EAM (force field) predicts that AgCu11Al4 [P-4m2] ((001)-plane biaxial strain: +0.5%) (remark: doubtful: it relaxed to a cell whose proportions differ from the given one's by over 8%) has a volume of 13.7 A^3/atom. DFT-PBE predicts that Ba2OTe [P3m1] (under an applied pressure of 3 GPa) (remark: without LO-TO splitting) has a highest-frequency Γ mode without LO–TO splitting of 333 cm^-1. DFT-PBE predicts that Fe2Pt3Ni [P2/m] (+1.5% shear strain between [001] and [010]) has an electronic DOS in a window of about ±0.2 eV centered on the Fermi energy of 0.959 states/eV per atom, a spin polarisation near the Fermi level of -55.25 %, a maximum local spin moment of 2.998 Bohr magnetons, an E_strained − E_unstrained of 0.697 meV per atom and a shear component of the stress tensor of 1.068 GPa. WC gives Pd3Fe [C2/m] a net magnetization of 1.01 Bohr magnetons per atom. In the lab, Pd3Fe (Cu3Au type, Pm-3m) shows a saturation moment per atom of 1 μB (approximate value). DFT-PBE predicts that PbGe3Si2N8 [Pm] (-3.6% uniaxial strain along [010]) has an a-axis lattice constant of 8.055 Å, a b-axis lattice constant of 2.996 Å, a cell length c of 8.184 Å, a volumetric mass density of 5.645 g cm⁻³, an average nearest-neighbour interatomic distance of 1.808 Å and a minimum first-shell distance around Pb of 2.088 Å. DFT-PBE gives a nanosheet of BiSbSe2Te an E_vac − E_CBM of 4.82 eV. DFT-PBE gives ordered CdS0.75Se0.25 [P3m1] (under biaxial strain of -1.5% in the (0001) plane, other dimensions fixed) an electron band mass of 0.11 m₀. DFT (LDA) gives Mg2ZnO3 [P-3m1] (uniaxially strained by +3% along [0001], zero transverse strain) an electron band mass of 0.29 m₀. MACE-MPA-0 (machine-learned potential) predicts that AlCu2InO4 [C2/m] (remark: without LO-TO splitting) has a highest-frequency Γ mode without LO–TO splitting of 654 cm^-1. DFT-r2SCAN predicts that AlB2N2P [Cm] (-1.5% uniaxial strain along [001], other dimensions held) has a calculated bandgap of 0.91 eV. PET-MAD-S 1.6+D3(BJ) (machine-learned potential) predicts that HgZnBiI [P3m1] has a ΔH_f of -0.16 eV atom⁻¹. optB86b-vdW predicts that P [Cmce] ((010)-plane biaxial strain: +2.4%) has an electronic DOS in a window of about ±0.2 eV centered on the Fermi energy of 0.019 states/eV per atom, an E_strained − E_unstrained of 10.13 meV per atom and a mean in-plane stress (negative in compression) of 3.433 GPa. DFT-PBE gives LiNbO3-type ZnSnO3 [R3c] a volume of 11.9 A^3/atom. GFN1-xTB (tight binding) predicts that AlB3N2P2 [R3m] (under an applied pressure of 3 GPa) (remark: doubtful: the gap is so narrow that the bands may be inverted) has a harmonic average of the effective mass of holes over crystal directions of 0.309 m₀. DFT-PBE gives CdCuAl4O8 [F-43m] (under biaxial strain of +2% in the (001) plane, other dimensions fixed) (remark: doubtful) an electronic DOS in a window of about ±0.4 eV centered on the Fermi energy of 0.246 states/eV per atom and a spin polarisation near the Fermi level of -75.73 %. PET-OMAD-S+D3(BJ) (machine-learned potential) predicts that GaP (using the GaAs cell parameters) (remark: without LO-TO splitting) has a highest-frequency Γ mode without LO–TO splitting of 310 cm^-1. Measurements on unstrained GaP (F-43m) find a highest zone-centre phonon of 366 cm⁻¹ (300 K, infrared reflectivity). PET-OMat-S (machine-learned potential) predicts that alpha-NiS [P63/mmc] ((0001)-plane biaxial strain: -1.2%) (remark: without LO-TO splitting) has a highest-frequency Γ mode without LO–TO splitting of 296 cm^-1. Measurements on unstrained NiS (R3m) find a highest zone-centre phonon of 370 cm⁻¹ (Raman). MACE-MPA-0 (machine-learned potential) predicts that LiZn2O3 [C2/c] has a shear modulus (VRH average) of 52.28 GPa, a Hill-averaged Young's modulus of 136.7 GPa, a Poisson's ratio (Hill) of 0.307, a v_L (polycrystal) of 5.923 km/s, an isotropic aggregate V_S of 3.126 km/s and an elastic Debye temperature θ_D of 489.4 K. DFT-PBE predicts that HfN [P63/mmc] (initialized in the P63/mmc phase) has an a-axis lattice constant of 3.156 Å, a cell length c of 5.446 Å, a volumetric mass density of 13.61 g cm⁻³, an average nearest-neighbour interatomic distance of 2.274 Å and a shortest interatomic distance involving Hf of 2.274 Å. Measurements on HfN (cubic, Fm-3m) find a density of 13.84 g/cm³ (theoretical). DFT-PBEsol predicts that CaSrSn2O6 [P4/mmm] (under an applied pressure of 4 GPa) has a lowest q = 0 optical phonon frequency ν_opt (minus sign if imaginary) of -213.2 cm^-1. DFT-PBEsol predicts that ordered Hf0.5Ti0.5B [Pmc21] ([100] axis strained uniaxially by -1%) has a maximum first-shell bond length around boron of 1.820 Å and a mean lateral strain ε_lat of 0.162 %. DFT-PBE predicts that KScSn2O6 [P4/mmm] has a volume of 13.2 A^3/atom. DFT-PBE gives NiFe2 [Fm-3m] a net magnetization of 2.16 Bohr magnetons per atom. DFT-PBEsol predicts that ScTaO4 [Cmmm] ((100)-plane biaxial strain: -2%) (remark: without LO-TO splitting) has a highest-frequency Γ mode without LO–TO splitting of 838 cm^-1.